Q: What does HSE06@PBE give for rhombohedral MoS$_{2}$ ((0001) biaxial strain, ε = +0.5%)?
A: The calculated E$_{gap}$ is 1.2 eV.

Q: What does PBE+D3(BJ) give for BAlSb2 in R3m?
A: The calculated E$_{gap}$ is 0.0 eV.

Task: estimate the DFT (r2SCAN) result for ordered Sn$_{0.5}$Si$_{0.5}$Se$_{2}$ in F$\bar{4}$3m.
Answer: calculated E$_{gap}$ 0.0 eV

Q: What does hybrid DFT (HSE06) give for ZrGeO$_{4}$ in I$\bar{4}$m2?
A: The calculated E$_{gap}$ is 4.8 eV.

Task: estimate the HSE06@PBE result for GeHf$_{3}$O$_{8}$ in P3.
Answer: calculated E$_{gap}$ 6.2 eV

Q: What does r²SCANh give for ordered LaGa$_{0.5}$Al$_{0.5}$O$_{3}$ in P4/mmm?
A: The calculated E$_{gap}$ is 4.8 eV.

Q: What does revPBE give for YInAlN$_{3}$ in P4mm (6 GPa)?
A: The calculated E$_{gap}$ is 0.0 eV.

Task: estimate the GW (G₀W₀@PBE) result for Y$_{2}$O$_{3}$ in P6/mmm (relaxed from P$\bar{6}$2m).
Answer: calculated E$_{gap}$ 3.5 eV
In the lab, Y2O3 (bixbyite, Ia-3) shows a band gap of 5.5 eV.

Task: estimate the WC result for Cu$_{2}$Ag$_{5}$In$_{3}$ in Pm (1.5 GPa).
Answer: calculated E$_{gap}$ 0.0 eV

Task: estimate the LAK result for 6R-CaSi2 in R-3m.
Answer: calculated E$_{gap}$ 0.0 eV
As measured, it has a band gap of 0 eV (6-layer polytype, metallic, no gap).

Task: estimate the HSE06@PBE result for a 2D sheet of ordered Mo$_{0.5}$W$_{0.5}$Te$_{2}$ (biaxially strained in plane by +0.75%).
Answer: calculated E$_{gap}$ 1.7 eV

Q: What does DFT (LDA) give for IrPt$_{2}$PdSi$_{4}$ in Pm (+3% [001] uniaxial strain, lateral dimensions fixed)?
A: The calculated E$_{gap}$ is 0.0 eV.

Task: estimate the AM05 result for ordered Rb$_{1.5}$K$_{1.5}$AgO in P$\bar{4}$m2.
Answer: calculated E$_{gap}$ 0.2 eV

Q: What does revTPSS give for ordered Sc$_{0.375}$Ga$_{0.125}$Al$_{0.5}$N in R$\bar{3}$m?
A: The calculated E$_{gap}$ is 1.3 eV.

Q: What does PBE0 give for SrCaTi2O6 in I-42m?
A: The calculated E$_{gap}$ is 4.5 eV.

Task: estimate the PBE0 result for ordered Ba$_{0.5}$Sr$_{0.5}$ZrO$_{3}$ in Pmm2.
Answer: calculated E$_{gap}$ 5.5 eV

Q: What does DFT (r2SCAN) give for ordered ScIn$_{0.5}$Ga$_{0.5}$O$_{3}$ in R3?
A: The calculated E$_{gap}$ is 3.9 eV.

Q: What does DFT-PBEsol give for La$_{2}$NiAl$_{8}$ in P4/mmm (shear strain of +3.38% between the [001] and [110] directions)?
A: The calculated E$_{gap}$ is 0.0 eV.

Task: estimate the hybrid DFT (HSE06) result for InTlTe in Pnma (lattice fixed to that of AgTlTe).
Answer: calculated E$_{gap}$ 0.0 eV

Q: What does WC give for ordered WS$_{0.5}$Se$_{1.5}$ in P$\bar{6}$m2 (ordered P$\bar{6}$m2 structure with 20% unlike-atom pairs)?
A: The calculated E$_{gap}$ is 0.5 eV.

Q: What does LDA (VWN) give for YPb$_{3}$ in Pm$\bar{3}$m?
A: The calculated E$_{gap}$ is 0.0 eV.
Measurements on it find a band gap of 0 eV (L1_2, a metal, no gap).

Task: estimate the HSE06@PBE result for a 2D sheet of ordered In$_{0.5}$Ga$_{0.5}$S$_{0.5}$Se$_{0.5}$ (uniaxially strained in-plane by +2.4%, normal to a shortest lattice vector).
Answer: calculated E$_{gap}$ 2.0 eV

Q: What does HSE06@PBE give for 2H-WS$_{2}$ in P6$_{3}$/mmc (uniaxially strained by -1.5% along [11$\bar{2}$0])?
A: The calculated E$_{gap}$ is 1.5 eV.
When unstrained WS2 (2H, P63/mmc) is measured, the band gap is 1.35 eV.

Q: What does PW91 give for CoZnO$_{3}$ in R$\bar{3}$ (uniaxially strained by -0.5% along [0001])?
A: The calculated E$_{gap}$ is 0.0 eV.

Task: estimate the GW (G₀W₀@PBE) result for GeSi3O8 in C2/m.
Answer: calculated E$_{gap}$ 6.2 eV

Task: estimate the HSE06@PBE result for ordered MoSe$_{0.5}$Te$_{1.5}$ in P3m1 ((0001) biaxial strain, ε = -0.75%).
Answer: calculated E$_{gap}$ 0.9 eV

Q: What does revPBE give for NbTiIr$_{4}$ in F$\bar{4}$3m?
A: The calculated E$_{gap}$ is 0.0 eV.

Q: What does hybrid DFT (HSE06) give for ordered Ge$_{0.25}$Si$_{0.75}$ in P$\bar{4}$m2?
A: The calculated E$_{gap}$ is 1.0 eV.

Q: What does HSE06@PBE give for MgGeAs2 in Pna21?
A: The calculated E$_{gap}$ is 1.5 eV.

Q: What does DFT-PBE give for stishovite (SiO$_{2}$)?
A: The calculated E$_{gap}$ is 4.9 eV.
In the lab, it shows an optical gap of 8.75 eV (single crystal, 290 K, optical absorption threshold).

Q: What does HSEsol give for ordered Ga$_{0.75}$Al$_{0.25}$P$_{0.5}$As$_{0.5}$ in Cm (uniaxially strained by +0.75% along [001])?
A: The calculated E$_{gap}$ is 1.8 eV.

Task: estimate the DFT-PBEsol result for beta1-NiZn ((001) biaxial strain, ε = +3%).
Answer: calculated E$_{gap}$ 0.0 eV